Simulation summary

r2SCAN+rVV10 run on Li2CaOS in P63/mmc, No. 194 finished: shear modulus = 39 GPa, Young's modulus = 97 GPa
r2SCAN+U run on SrAg24Ni7F48 in P-1, No. 2 finished: average volume per atom = 13.7 Å^3/atom
HSE06 with spin-orbit coupling where it matters, averaged at 300 K, over all directions run on BeCdSn2P4 in I-4, No. 82 finished: direction-averaged hole mass from HSE06 = 0.42 m0
r2SCAN+rVV10 run on TaOI2 in C2/m, No. 12 finished: crystallographic density Dx = 6.97 g/cm3, signed distance to the hull of all other phases (positive above) = -15 meV/atom, atomisation energy per atom = 5.00 eV/atom
rev-vdW-DF2 run on WTeSe in C2/m, No. 12 finished: formation energy = -0.30 eV/atom
r²SCAN run on BiAsO3 in P21/c, No. 14, (1 0 0) face finished: surface energy γ = 0.10 J/m²
r²SCAN run on LaBe2Ge2 in I4/mmm, No. 139, (0 0 1) face (remark: on (001), C next to La, H to Ge and La) finished: r2SCAN activation energy for CH4 dissociation from the gas phase = 0.82 eV, kinetic barrier to dissociation of surface-bound CH4 with the r2SCAN meta-GGA = 1.00 eV, r2SCAN TS energy for CH4 dissociation relative to the gas-phase molecule and clean surface = 0.82 eV
the study of doping limits (r2SCAN, against HSE06's band edges) run on TlGa3N4 in I-42m, No. 121 finished: p-type doping limit relative to the valence band maximum = 0.15 eV, EC − EF at the n-type doping limit = -1.46 eV
r²SCAN run on ScHf2Ti6N9 in R-3 finished: average volume per atom = 10.2 Å^3/atom
r²SCAN run on Mg2AlGe2P5 in I-4, No. 82 finished: K0 = 75 GPa
r²SCAN run on Ni11CuSn2Te4 in P4mm, No. 99 finished: average volume per atom = 15.4 Å^3/atom
HSE06 run on layered Li2MnO3 in C2/m, No. 12 finished: computed electronic band gap = 4.13 eV; vs experimental value: optical gap 2.03 eV (roughly, at an unstated temperature, from the optical absorption edge)
r²SCAN run on Ti2VN3 in Pnma, No. 62 finished: K0 = 283 GPa
r²SCAN run on Ti5Sn2N4 in P-6m2, No. 187 finished: average volume per atom = 12.6 Å^3/atom
r2SCAN+rVV10 run on ZnNiP2S6 in Cc, No. 9 finished: energy gain ΔE of the spin-spiral (SS) state vs. the lowest collinear state = 0.0 meV per magnetic atom, turn angle per unit length of the magnetic spiral = 0 ° per nm, spin-spiral turn angle between the closest neighbors that turn, measured from collinear alignment = 0.00 deg, fractional lowering of the spin-twist energy by competing exchange = 45 %
r²SCAN run on Hf2ZrAlN in Cmcm, (130) surface finished: surface energy γ = 1.93 J/m²
r2SCANh run on Zn4Be12PoSe15 in R3m, No. 160 finished: magnetization M = 0.00 Bohr magnetons per atom
r²SCAN run on Zr8ZnAl5 in Cmmm, No. 65, (0 1 1) face finished: surface energy γ = 2.02 J/m²
r²SCAN run on YZnWO5 in Pbam, No. 55 finished: crystallographic density Dx = 7.20 g/cm3, signed distance to the hull of all other phases (positive above) = 64 meV/atom, atomisation energy per atom = 6.08 eV/atom
r2SCAN+U run on CuFeO(PO4) in Pnma, No. 62 finished: formation energy = -1.87 eV/atom
r²SCAN run on LuCo4B4 in P42/nmc finished: formation energy = -0.44 eV/atom
HSE06+D3 run on gold(I) iodide (AuI) in Cmcm, No. 63 finished: average volume per atom = 31.3 Å^3/atom; vs experimental value: AuI (P42/ncm): volume 32.48 Å³/atom (diffraction)
r²SCAN run on Mn2Co5Ir13 in Cm, No. 8 (remark: the magnetic order is undecided) finished: maximum local magnetic moment = 3.60 μ_B, magnetisation μ0M = 0.29 T, unsigned degree of spin polarisation at EF = 4 %, energy change from FM to the most stable non-FM ordering = -70 meV per magnetic atom
G0W0 from r2SCAN run on Be(HCO3)2 in C2221 finished: computed G₀W₀ gap = 10.32 eV
HSE06 run on lanthanum lutetium oxide (LaLuO3) in R-3, No. 148, no spin finished: formation energy = -3.55 eV/atom
r2SCAN+rVV10 run on K2Y5Bi4Se2 in R-3m, No. 166 finished: crystallographic density Dx = 5.78 g/cm3, signed distance to the hull of all other phases (positive above) = 26 meV/atom, atomisation energy per atom = 4.32 eV/atom, DOS(EF) = 0.15 per eV per atom
r²SCAN run on ZrZnGe in Pnma finished: magnetization M = 0.00 Bohr magnetons per atom
r2SCAN+rVV10 run on (H3O)3(N2O5)(NO3)3 in P1 finished: hole self-trapping energy = 1.60 eV, single-particle level of the hole polaron measured from the VBM = 3.36 eV
r²SCAN run on Ni15Pt16Be32 in I4mm, No. 107, no spin finished: crystallographic density Dx = 11.13 g/cm3, atomisation energy per atom = 5.11 eV/atom, DOS(EF) = 0.27 per eV per atom
r2SCAN+rVV10 run on Mg4Sc3Sb2N9 in C2/m, No. 12 finished: formation energy = -1.11 eV/atom
r2SCAN+rVV10 run on GdCd7Zn8SbTe7Se8 in R3m, No. 160, (01-18) face (remark: may be polar) finished: surface energy γ = 0.49 J/m²
r²SCAN run on Mo3In in Pm-3n, No. 223, (1 0 0) face finished: workfunction = 4.36 eV